* delta-AuSn (space group P6₃/mmc): DFT (r2SCAN) cell volume per atom 23.0 Å³ per atom [observed: volume 22.35 Å³/atom (diffraction)]
* Pt₂Sn₃ intermetallic (space group P2₁/m), biaxially strained by -1.5% in the (010) plane: CHGNet 0.3.0 (machine-learned potential) cell volume per atom 23.2 Å³ per atom [observed: unstrained Pt2Sn3 (P63/mmc): volume 21.08 Å³/atom (diffraction)]
* zinc nitride ZnN₆ (space group C2), biaxially strained by +2.4% in the (010) plane: DFT (PBEsol) cell volume per atom 14.4 Å³ per atom
* CoPb (space group C2/m): PET-OMat-S (machine-learned potential) cell volume per atom 18.5 Å³ per atom
* B19 MoPt, uniaxially strained by -1% along [100]: PET-MAD-S 1.6 (machine-learned potential) cell volume per atom 15.0 Å³ per atom
* Ti5Co4Ag (space group P4/mmm): DFT (PBEsol) cell volume per atom 13.4 Å³ per atom
* cadmium mercury zinc sulfide Cd₂Hg₃ZnS₆ (space group Cm): DFT (r2SCAN) cell volume per atom 24.7 Å³ per atom
* iron indium nitride Fe₇InN₂ (space group Fm3̄m), biaxially strained by +0.75% in the (001) plane: PET-OMat-S (machine-learned potential) cell volume per atom 11.4 Å³ per atom
* ZnHg₃TeSe₃ (space group Cm): DFT (PBEsol) cell volume per atom 28.6 Å³ per atom
* MoAu₃ intermetallic (space group R3̄m): EAM (force field) cell volume per atom 17.1 Å³ per atom
* RuCu2 (space group P-3m1): BLYP cell volume per atom 13.4 Å³ per atom
* tantalum niobium oxide Ta₃NbO₁₀ (space group Cm), biaxially strained by -1.6% in the (001) plane: DFT (r2SCAN) cell volume per atom 13.6 Å³ per atom
* In4C3 (space group R-3m): DFT (r2SCAN) cell volume per atom 17.0 Å³ per atom
* platinum silicide Pt₅Si (space group P6̄2m): DFT (PBEsol) cell volume per atom 14.7 Å³ per atom
* Hf₄PtSe₅Te₅ (space group P3m1): rev-vdW-DF2 cell volume per atom 26.7 Å³ per atom
* C6H6N2O4S (space group Cc), at 4.5 GPa: rVV10 cell volume per atom 8.7 Å³ per atom [observed: C6H6N2O4S (Cc) at ambient pressure: volume 10.65 Å³/atom (291 K, diffraction)]
* Cd₂Pb₂SeTe₃ (space group Fmm2): hybrid DFT (HSE06) cell volume per atom 39.5 Å³ per atom
* tin bromide SnBr₂ (space group Pnma): rev-vdW-DF2 cell volume per atom 31.0 Å³ per atom
* molybdenum niobium aluminum carbide MoNb₂AlC₃ (space group R3m): PET-OMat-S (machine-learned potential) cell volume per atom 11.8 Å³ per atom
* lanthanum nickel aluminum silicide La₂Ni₄Al₃Si (space group P4̄m2): DFT (r2SCAN) cell volume per atom 17.2 Å³ per atom
* Sr₂UP₂O₁₀ (space group C2/m): LDA+U cell volume per atom 13.3 Å³ per atom
* calcium copper oxide CaCu₂O₃ (space group Pmmn), biaxially strained by -0.5% in the (001) plane: DFT (r2SCAN) cell volume per atom 12.1 Å³ per atom
* Na₄K₂I₅Cl (space group C2/m): DFT (PBEsol) cell volume per atom 34.1 Å³ per atom
* Cu₂CdGeS₄ (space group Fmm2): PET-MAD-S 1.6 (machine-learned potential) cell volume per atom 19.8 Å³ per atom [observed: Cu2CdGeS4 (Pmn21): volume 19.85 Å³/atom (diffraction)]